Compound	Space group	Case	Theory	Remark	Result
ThAl4C4	#87	-	r2SCAN+rVV10	-	E_form -0.35 eV per atom
(100) PdCu4 surface	#84	-	PBE	-	surface formation energy 1.59 J/m2
ZrS2	P63mc	-	r2SCAN+D4	-	magnetization M 0.00 μ_B/atom
BeGeCl4	#11	-	vdW-DF-cx	-	computed E_g (freestanding monolayer) 3.06 eV
TiNbMoB6	#160	H_i center	r2SCAN	-	E_b of one added H atom -0.67 eV; partial atomic volume of a single added H atom 1.5 Å³; net spin moment change of the simulation cell after inserting one hydrogen atom 0.00 μB
(11-20) PbCd2F6 surface	#162	-	HSE06, with the vacuum from r2SCAN+rVV10	-	HSE06 ionization potential 7.61 eV; electron affinity (EA) from the HSE06 hybrid functional 2.78 eV
(0001) LaNiGe surface	#187	no spin	r2SCAN	-	surface formation energy 1.35 J/m2
Ru/Co3/Cu1 at +0.5% strain	-	-	Quantum ESPRESSO (ultrasoft)	-	work function Φ 4.66 eV
(001) KLiS surface	#129	-	r2SCAN+rVV10	-	surface formation energy 0.27 J/m2
I/Br-terminated Ge(111) (I:Br = 2:1, ε = +3%)	-	-	VASP (HSE06)	-	E_vac − E_VBM 5.45 eV
CuTaF6	#149	-	r2SCAN	-	volume 13.7 Å³ per atom
rhombohedral YOCl	-	-	an estimate of Ce³⁺'s light (PBEsol ΔSCF and a learned potential's force constants)	-	estimated Ce³⁺ Stokes shift 0.26 eV; predicted full width at half maximum of each of the two Ce³⁺ emission sub-bands at 300 K 203 meV
Cu: the Cu(111) surface with 2 C and 2 O added, and 1 Cu removed, structure f94cdf	-	-	our DFT code (PBEsol)	-	energy referenced to the starting point -0.16 eV
CsBaAs	#216	-	r2SCAN+rVV10	-	E_form -0.84 eV per atom
LiMgPO4	#63	-	r2SCAN	-	volumetric mass density 3.10 g/cm3; decomposition energy (negative if stable) 13 meV atom⁻¹; energy of cohesion 5.34 eV per atom
Mg2Al2O5	P-3m1	-	DD-r2SCANH	-	computed VBM–CBM gap 5.74 eV
(110) chalcopyrite CuBS2 surface	-	-	r2SCAN	-	surface formation energy 0.36 J/m2
(110) AuBe surface	#221	-	r2SCAN	-	surface formation energy 1.09 J/m2
KGaGeTe4	I-4	-	r2SCAN	-	E_form -0.48 eV per atom
TbAlCl6	#148	-	r2SCAN+rVV10	4f levels left out	computed minimum direct energy gap 4.69 eV
(210) NiAsSe surface	#198	no spin	r2SCAN	-	workfunction 5.00 eV
Na2ZnF4	#61	-	r2SCAN	-	volumetric mass density 3.56 g/cm3; decomposition energy (negative if stable) 18 meV atom⁻¹; energy of cohesion 3.83 eV per atom
beta-Ge3N4	-	-	r2SCAN+rVV10	-	magnetization M 0.00 μ_B/atom
TmNi4In	#216	-	r2SCAN	-	volumetric mass density 10.33 g/cm3; decomposition energy (negative if stable) -44 meV atom⁻¹; Fermi-level density of states 0.74 per eV per atom